Calculated properties

According to MACE-MPA-0 (machine-learned potential), GeSc<sub>2</sub>Se<sub>2</sub>Te<sub>2</sub> in R-3m, No. 166 (remark: doubtful: it includes the strain energy of another functional's geometry) has an energy of formation of -0.36 eV/atom.
According to PBEsol, ordered W<sub>0.5</sub>Mo<sub>0.5</sub> in R-3m, No. 166 (at 3 GPa) has a lowest optical phonon at the zone centre (negative if imaginary) of 136.3 cm⁻¹.
At the PET-MAD-S 1.6 (machine-learned potential) level, ordered YSc<sub>0.5</sub>Al<sub>0.5</sub>N<sub>2</sub> in R3m, No. 160 shows a shear modulus (Hill average) of 105.5 GPa, a Young's modulus (Hill average) of 263.4 GPa, an elastic constant C11 of 312.0 GPa, an elastic constant C12 of 124.5 GPa, an elastic constant C13 of 78.63 GPa and an elastic constant C33 of 386.7 GPa.
At the HSEsol level, Cs<sub>2</sub>AgLaCl<sub>6</sub> in Fm-3m, No. 225 shows a calculated band gap of 5.07 eV.
Experiment gives unstrained MgSiO3 (orthoenstatite, Pbca) a density of 3.209 g/cm³. At the PBEsol level, high-temperature clinoenstatite (MgSiO3) in C2/c (-1% uniaxial strain along [010]) shows a lattice constant a of 10.12 Å, a lattice constant b of 8.641 Å, a lattice constant c of 5.334 Å, a density of 3.094 g/cm³, a mean distance to the nearest neighbour of 1.702 Å and a shortest distance from Mg to its first shell of neighbours of 1.999 Å.
According to PBE0@PBE, CsRbSnCl6 in F-43m has a calculated smallest direct gap of 4.674 eV.
In experiments on Ba0.5Sr0.5TiO3 (alloy, Pm-3m), the band gap is 3.46 eV (film, optical absorption edge). At the HSE06 level, ordered Ba<sub>0.5</sub>Sr<sub>0.5</sub>TiO<sub>3</sub> in Amm2, No. 38 shows a calculated band gap of 3.50 eV.
According to SevenNet-l3i5 (machine-learned potential), Pb2NbRuO6 in P4/mmm has an energy of formation of -1.49 eV/atom.
According to LDA, ordered Ge<sub>1.5</sub>Si<sub>1.5</sub>N<sub>4</sub> in R3, No. 146 (+1.6% biaxial strain in the (0001) plane) has a lattice constant a of 9.491 Å, a lattice constant c of 5.690 Å, a density of 4.649 g/cm³, a mean distance to the nearest neighbour of 1.772 Å, a shortest distance from Si to its first shell of neighbours of 1.736 Å and a longest distance from Si to its first shell of neighbours of 1.804 Å.
According to PET-OMat-S+D3(BJ) (machine-learned potential), K3TaNb2O9 in Cmmm (-0.5% uniaxial strain along [010]) has a volume of 13.0 Å³/atom.
At the PBE level, BaMg4Si3 in P4/mmm (remark: doubtful: it includes the strain energy of another functional's geometry) shows an energy of formation of -0.31 eV/atom.
According to PBE+U, RbFeW<sub>2</sub>O<sub>8</sub> in P-3m1, No. 164 has a lattice constant a of 5.822 Å and a lattice constant c of 7.767 Å.
According to MACE-MPA-0+D3(BJ) (machine-learned potential), Sr<sub>2</sub>HfGeO<sub>6</sub> in Fm-3m, No. 225 (remark: without LO-TO splitting) has a top optical phonon of 804 cm-1.
At the LDA level, Si5GeSb8 in Pm (+3% uniaxial strain along [100], other dimensions held) (remark: doubtful) shows a density of states within about 0.4 eV of the Fermi level of 0.309 states/eV per atom.
According to PBEsol, AuInCo<sub>4</sub>Se<sub>8</sub> in F-43m, No. 216 has a volume of 19.0 Å³/atom.
At the PBE level, Cu6SnGe in Pmm2 (+2% uniaxial strain along [001]) (remark: doubtful) shows an energy relative to the unstrained cell of 1.213 meV/atom.
At the LDA level, InGaAl2Sb4 in P-4m2 shows a hole mass (harmonic mean over directions) of 0.099 m_e, a shear modulus (Hill average) of 29.80 GPa, a Young's modulus (Hill average) of 75.47 GPa, an elastic constant C11 of 99.35 GPa and an elastic constant C12 of 22.61 GPa.
At the WC level, TiSiO<sub>4</sub> (titanium orthosilicate) in C2, No. 5 (remark: doubtful: it includes the strain energy of another functional's geometry) shows an energy of formation of -2.88 eV/atom.
Measurements on unstrained LaFe4P12 (Im-3) find a volume of 14.13 Å³/atom (diffraction). At the PET-OMAD-S (machine-learned potential) level, filled skutterudite LaFe<sub>4</sub>P<sub>12</sub> (-1.6% uniaxial strain along [111]) shows a volume of 13.6 Å³/atom.
According to WC, IrAg in P-6m2, No. 187 has a density of states within about 0.2 eV of the Fermi level of 1.256 states/eV per atom.
According to r2SCAN+rVV10, In8SeSTe6 in Cmm2 has a volume of 31.0 Å³/atom.
According to MACE-MPA-0+D3(BJ) (machine-learned potential), HfSnO<sub>4</sub> in Cmmm, No. 65 has an energy of formation of -2.83 eV/atom.
At the PBEsol level, InGa<sub>2</sub>Al<sub>3</sub>N<sub>6</sub> in P3m1, No. 156 (-0.8% biaxial strain in the (11-20) plane) shows an energy relative to the unstrained cell of 1.757 meV/atom and a mean in-plane stress, positive in tension of -2.910 GPa.
At the PBEsol level, SnSi<sub>5</sub>C<sub>6</sub> in P3m1, No. 156 (-1.2% biaxial strain in the (10-10) plane) shows a lattice constant c of 15.42 Å, a density of 4.149 g/cm³, a mean distance to the nearest neighbour of 1.885 Å, a shortest distance from Sn to its first shell of neighbours of 2.036 Å, a longest distance from Sn to its first shell of neighbours of 2.162 Å and a strain normal to the (10-10) plane of 0.485 %.
At the r2SCAN+rVV10 level, Zr2Ti4NbN7 in R-3m (+1.5% biaxial strain in the (0001) plane) shows a density of states within about 0.4 eV of the Fermi level of 0.392 states/eV per atom, an energy relative to the unstrained cell of 6.829 meV/atom and a mean in-plane stress, positive in tension of 7.070 GPa.
At the PBE level, Ta11V2Co13 in R-3m shows an energy of formation of -0.24 eV/atom.
According to TPSS, Pb<sub>2</sub>ScTaS<sub>6</sub> in C2/m, No. 12 (+1% uniaxial strain along [100]) has a calculated smallest direct gap of 0.780 eV.
At the r2SCAN+rVV10 level, SnHfO<sub>3</sub> in R-3, No. 148 (+3% biaxial strain in the (0001) plane) shows a mean electron mass of 1.01 m_e.
At the PBE level, Pb<sub>4</sub>Sn<sub>3</sub>Te<sub>7</sub> in C2/m, No. 12 (+3% uniaxial strain along [100]) shows an energy relative to the unstrained cell of 7.538 meV/atom and a uniaxial stress, positive in tension of 2.267 GPa.
At the WC level, wurtzite aluminum monophosphide (-2.4% biaxial strain in the (11-20) plane) shows a volume of 20.1 Å³/atom.
At the PBEsol level, ZrNb<sub>2</sub>N<sub>3</sub> in P-3m1, No. 164 (at 4 GPa) shows a density of states within about 0.2 eV of the Fermi level of 0.397 states/eV per atom.
At the rev-vdW-DF2 level, AlBN<sub>2</sub> in Amm2, No. 38 shows a volume of 9.8 Å³/atom.